First-principles data

At the r²SCAN level, Sc2Nb2AlC2Cl (P-6m2) shows a bulk modulus B of 138 GPa.
According to r²SCAN, Sn3Sc2Br12 (P2_1/m) has a bulk modulus B of 9 GPa.
At the r2SCAN+rVV10 level, ZnPt11Sn12Te12 (P1) shows a bulk modulus B of 103 GPa.
As measured, BaSi2 (Pnma) has a bulk modulus of 27.9 GPa. At the r2SCAN+rVV10 level, BaSi2 (barium silicide) (Fd-3m) shows a bulk modulus B of 39 GPa.
At the r²SCAN level, Sc2HfN3 (P63/mmc) shows a bulk modulus B of 234 GPa.
At the r2SCAN+D4 level, Ga2SbSe2 (R-3m) shows a bulk modulus B of 26 GPa.
At the r²SCAN level, Mo8Si15P (P4mm) shows a bulk modulus B of 217 GPa.
At the r²SCAN level, Ca14NaB5N15 (P4) shows a bulk modulus B of 86 GPa.
According to r2SCAN+rVV10, Ta5O8 (P4/m) has a bulk modulus B of 204 GPa.
At the r²SCAN level, ZrScN2 (R-3m) shows a bulk modulus B of 237 GPa.
According to r²SCAN, ReW7Si4 (C2) has a bulk modulus B of 304 GPa.
At the r²SCAN level, Sn7PbSr8K8HCl38F (P1) shows a bulk modulus B of 24 GPa.
At the r²SCAN level, Ni4ScThLa2 (Pm) shows a bulk modulus B of 76 GPa.
At the r²SCAN level, Al5Sr4SiAsO12 (I-4) shows a bulk modulus B of 90 GPa.
At the r²SCAN level, Ta2NbB6 (P-3m1) shows a bulk modulus B of 288 GPa.
At the r²SCAN level, Pd4CsAs2 (Cmmm) shows a bulk modulus B of 51 GPa.
At the r²SCAN level, Ti11Hf9Si12 (P-62m) shows a bulk modulus B of 148 GPa.
At the r²SCAN level, TaTi7Ba4As8O4 (Pmmm) shows a bulk modulus B of 82 GPa.
According to r²SCAN, WTa2C2 (Pnma) has a bulk modulus B of 314 GPa.
At the r2SCAN+rVV10 level, InBiLu2S6 (C2/m) shows a bulk modulus B of 32 GPa.
According to r²SCAN, CdHgZr (Pnma) has a bulk modulus B of 89 GPa.
At the PBEsol level, Li2MgTi3O8 (P4332) shows a bulk modulus B of 120 GPa.
At the r²SCAN level, Ag4PbHgZn4As6O24 (C2) shows a bulk modulus B of 108 GPa.
At the r²SCAN level, Sr23SiO24 (Pm) shows a bulk modulus B of 84 GPa.
At the r²SCAN level, Zr24IrO47 (P1) shows a bulk modulus B of 190 GPa.
According to r2SCAN+U, Ba3CuV4(PO4)8 (P1) has a bulk modulus B of 63 GPa.
At the r²SCAN level, Y7CdF23 (Pm) shows a bulk modulus B of 93 GPa.
In the lab, SnO2 (P42/mnm) shows a bulk modulus of 205 GPa. According to r2SCAN+rVV10, SnO2 (Pbca) has a bulk modulus B of 186 GPa.
According to r²SCAN, ZnRe2N4 (Pbcm) has a bulk modulus B of 218 GPa.
According to r²SCAN, BaCa6Bi2SiO6 (Cmcm) has a bulk modulus B of 52 GPa.
According to r²SCAN, Bi2Si2O7 (Aea2) has a bulk modulus B of 81 GPa.
At the r2SCAN+rVV10 level, AlZn12Mg3OF31 (P1) shows a bulk modulus B of 112 GPa.